Calculated properties

SevenNet-0 (machine-learned potential) predicts that ordered Ba0.75Ca0.25TiO3 (No. 229) has a volume of 13 Å³ per atom.
PBEsol predicts that W2MoN3 (Amm2) (under +1% of biaxial strain in the (001) plane ({10-10} on the underlying hexagonal axes)) has a density of states within about 0.4 eV of the Fermi level of 0.539 states/eV per atom.
PBE predicts that ordered TlGaSe0.25S0.25Te1.5 (No. 38) has a density of 6.596 g/cm³, a mean distance to the nearest neighbour of 2.757 Å, a lattice constant a of 6.804 Å, a lattice constant b of 11.95 Å, a lattice constant c of 12.22 Å and a mean distance from Se to its 2 nearest neighbours of 2.476 Å.
LDA gives V(Ni)^0 (13-fold site) in NiPtSi (No. 156) (simulation box of 24 atoms) a density of states within about 0.4 eV of the Fermi level of 0.364 states/eV per atom.
PBEsol gives N(C) in rock-salt CTa (No. 225) (1 out of 16) a lattice constant a of 4.436 Å, a mean distance from the doped site to its 6 nearest neighbours of 2.276 Å and a change in volume per atom of -0.187 %.
PBEsol gives Ce(La) in L12 LaSn3 (1 out of 8) a substitution energy of 0.2 eV.
WC predicts that Zr3InCN3 (P4/mmm) (remark: doubtful) has a density of states within about 0.4 eV of the Fermi level of 0.218 states/eV per atom.
EAM (force field) gives AgCo (No. 129) a lowest optical phonon at the zone centre (negative if imaginary) of 94.32 cm⁻¹.
PBEsol gives ordered AlAs0.5Sb0.5 (No. 160) a lattice constant a of 4.188 Å and a lattice constant c of 20.57 Å.
HSEsol predicts that a two-dimensional (2D) nanosheet of GaTe has an electron affinity of 3.6 eV.
SevenNet-l3i5 (machine-learned potential) predicts that V(O)^0 (site 1 of 3) in O2Si (No. 46) (in the oxygen-rich limit, using a cell of 36 atoms) has a formation energy of 5.3 eV.
PBE+D3 predicts that V(Ge)^0 (5-fold site) in Be2CaGe2 (No. 129) (30-atom supercell, referenced to the pure elements) (remark: doubtful: it includes the strain energy of another functional's geometry) has a formation energy of 2.8 eV.
PBEsol gives the (100) surface of Hf2Al3 (Fdd2) (4.7 Å film) a surface energy of 1.9 J/m².
PET-OMAD-S+D3(BJ) (machine-learned potential) predicts that the (11-20) surface of Mg5S4Se (R3m) (6.0 Å film) has a surface energy of 0.8 J/m².
PET-OMat-S+D3(BJ) (machine-learned potential) predicts that V(S)^0 (site 2 of 2) in ordered AlTe0.25Se0.25S0.5 (No. 156) (72-atom supercell, referenced to the pure elements) has a formation energy of 4.1 eV.
PBE predicts that ordered CuIn0.5Al1.5 (No. 42) has a density of states within about 0.2 eV of the Fermi level of 0.353 states/eV per atom.
SCAN gives Ti(Sn) (next to 6 S) in ordered SnS1.5Se0.5 (No. 156) ((0001)-oriented, in-plane biaxial strain of +1%, 1 of 8 sites doped) (remark: doubtful: it includes the strain energy of another functional's geometry) a substitution energy of -2.3 eV.
PBE predicts that LiNaNbPS6 (No. 146) has an electron effective mass of 1.26 electron masses.
LDA predicts that O10PdPtSe4 (No. 2) (remark: doubtful: it includes the strain energy of another functional's geometry) has an energy of mixing from PtSe2O5 and PdSe2O5 in the C2/c structure of -0.757 meV/atom.
LDA predicts that V(In)^0 in CuAu-ordered In0.5Ga0.5Sb (simulation box of 32 atoms) (remark: doubtful) has a net spin moment of the cell of 0.346 μB and a largest spin moment on one atom of 0.040 μB.
SevenNet-l3i5 (machine-learned potential) predicts that Cl3Eu2F (No. 224) has a highest zone-centre vibration of the computed cell of 229.8 cm⁻¹.
PBE predicts that a two-dimensional (2D) nanosheet of SbSc3Te6 has a formation energy of -0.9 eV per atom.
PET-MAD-S 1.6 (machine-learned potential) predicts that a neutral Si vacancy (site 1 of 2) in VSiC2 (P3m1) (32-atom cell, from the pure elements) has a formation energy of 6.3 eV.
HSEsol gives the (010) surface of O3TlV (No. 57) (21.9-Å-thick slab) a theoretical band gap of 3.8 eV.
r2SCAN predicts that the (11-20) surface of CFO3RbSr (No. 187) (7.9-Å-thick slab) has an ionization energy of 5.5 eV.
PBE predicts that Bi(S) in S (No. 152) (1 out of 27) has a net spin moment of the cell of 1 μB and a largest spin moment on one atom of 0.382 μB.
PBE predicts that half-Heusler FeNbSb has a theoretical widest gap near the Fermi level of 0.528 eV and a theoretical gap between filled and empty levels of 0.528 eV. In experiments on it, the band gap is 0.41 eV (room-temperature FTIR reflectance).
PBEsol gives the (10-10) surface of NbW2 (No. 164) (7.8-Å-thick slab) a density of states within about 0.2 eV of the Fermi level of 0.886 states/eV per atom.
PBE predicts that Li(i)^0 in ordered LiCl0.5Br0.5 (No. 123) (simulation box of 32 atoms) has a largest shift of a host atom of 0.803 Å.
r2SCAN predicts that the (110) surface of NbW (No. 67) (9.2-Å-thick slab) has a density of states within about 0.2 eV of the Fermi level of 0.920 states/eV per atom.
r2SCAN gives Ge(N) (site 2 of 2) in In3NP2 (No. 6) (1 out of 4) a theoretical gap between filled and empty levels of 0.000 eV.
PBE predicts that V(W)^0 in ordered W0.5Mo0.5STe (No. 187) (24-atom supercell, referenced to the pure elements) (remark: doubtful: it includes the strain energy of another functional's geometry) has a formation energy of 5.3 eV.